Computed values

1. orthorhombic ordered MnSe0.75Te0.25 (Pmm2), -3.6% [100] uniaxial strain, lateral dimensions fixed: PBE calculated band gap E_g 0.00 eV
2. orthorhombic ordered Cs0.5K0.5CaP (Pmmm): PBEsol calculated band gap E_g 0.00 eV
3. AgCuCl2 (R-3m): HSE06+D3(BJ) (remark: doubtful: the step to a band edge, which was taken from another method's bands, may not hold here) calculated band gap E_g 1.89 eV
4. CuPt-type In0.5Ga0.5P, -1% (0001) biaxial strain: LDA (VWN) calculated band gap E_g 0.39 eV; vs expt.: unstrained In0.5Ga0.5P (CuPt-ordered, R3m): band gap = 1.85 eV (298 K, ordered alloy, smallest gap observed)
5. tetragonal SnMgSe2 (P4/nmm): PBE0@PBE calculated band gap E_g 1.23 eV
6. chalcopyrite MgSiP2, uniaxial [001] strain of -1.6%: HSE06@PBE calculated band gap E_g 1.84 eV; vs expt.: unstrained MgSiP2 (chalcopyrite, I-42d): band gap = 2.03 eV
7. tetragonal ordered Sn0.5Si0.5C (P-4m2), +1.5% (110) biaxial strain: PBEsol calculated band gap E_g 0.81 eV
8. cubic ZrBaO3 (Pm-3m): HSE06@PBE calculated band gap E_g 5.01 eV; vs expt.: band gap = 5.33 eV (cubic perovskite)
9. β-BiI: HSE06@PBE calculated band gap E_g 1.17 eV; vs expt.: band gap = 0.09 eV (ARPES)
10. cubic Lu2Ge2O7 (Fd-3m), with the lattice vectors of Lu2Zr2O7: PBE0 calculated band gap E_g 4.01 eV
11. hexagonal Mo2K3O7Br (P6_3/mmc): HSE03 calculated band gap E_g 4.06 eV
12. trigonal ZnGeNAs (P3m1), at a pressure of 5 GPa: PBE+D3 calculated band gap E_g 0.00 eV
13. AlCu (R-3m): revPBE calculated band gap E_g 0.00 eV; vs expt.: AlCu (C2/m): band gap = 0 eV (metallic, no gap)
14. MoIn4 (Immm): RPBE calculated band gap E_g 0.00 eV
15. SbInSe2Te (R3m): HSE06@PBE (remark: doubtful: the step to a band edge, which was taken from another method's bands, may not hold here) calculated band gap E_g 0.23 eV
16. monoclinic ordered NbReSe3.5Te0.5 (Pm), +3% biaxial (001) strain at constant perpendicular cell length: optB88-vdW calculated band gap E_g 0.00 eV
17. rhombohedral TiMg2SiO6 (R-3), R-3 atomic arrangement with 0% mixed pairs: LDA calculated band gap E_g 3.52 eV
18. monoclinic Zn4CdMgO6 (Cm), uniaxial [010] strain of -0.8%: PBE+D3(BJ) calculated band gap E_g 0.73 eV
19. β-Cr2N (P-31m), +1.5% biaxial strain in the (0001) plane: PW91 calculated band gap E_g 0.00 eV; vs expt.: unstrained Cr2N (P-31m): band gap = 0 eV (metallic, no gap)
20. fluorite TiO2 (Fm-3m): HSE06 calculated band gap E_g 2.63 eV; vs expt.: TiO2 (phase not stated): band gap = 3.03 eV (0 K)
21. trigonal Mg3O2Se (P-3m1), with the lattice vectors of Mg3O2S: HSEsol calculated band gap E_g 0.00 eV
22. Ti5MoN6 (C2/m), -1.2% uniaxial strain along [001]: PBEsol calculated band gap E_g 0.00 eV
23. InBiPBr, sheet, +4% biaxial strain in its plane: PBEsol (remark: doubtful: the gap is so narrow that the bands may be crossed or inverted) calculated band gap E_g 0.03 eV
24. hexagonal ordered W0.75Mo0.25S2 (P-6m2), -0.75% (0001) biaxial strain: HSE06@PBE calculated band gap E_g 1.32 eV; vs expt.: W0.75Mo0.25S2 (alloy, P63/mmc): optical gap = 1.9 eV (1 layer, reflectance contrast at room temperature)
25. orthorhombic Ti2HfBa3O9 (Amm2), +2.4% [001] uniaxial strain, lateral dimensions fixed: SCAN calculated band gap E_g 3.08 eV
26. rhombohedral ordered Sc0.5In0.5N (R-3m), +1.5% (0001) biaxial strain: PBE0 calculated band gap E_g 3.88 eV
27. orthorhombic WVO5 (Pmm2), +4.5% biaxial (001) strain at constant perpendicular cell length: PBE calculated band gap E_g 0.00 eV
28. Al2PAs (P3m1): HSE06@PBE calculated band gap E_g 2.39 eV
29. monoclinic ordered Hf0.125Ti0.875N (P2/m): PBE calculated band gap E_g 0.00 eV
30. 33R-SiC: r2SCAN calculated band gap E_g 2.36 eV; vs expt.: band gap = 3.0 eV (33R)
31. rhombohedral WGa3In3O12 (R3), -1% (0001) biaxial strain: HSE06@PBE calculated band gap E_g 3.39 eV
32. monoclinic ordered Ge1.5Si1.5N4 (C2), -1.2% (010) biaxial strain: PBE+D3(BJ) calculated band gap E_g 2.89 eV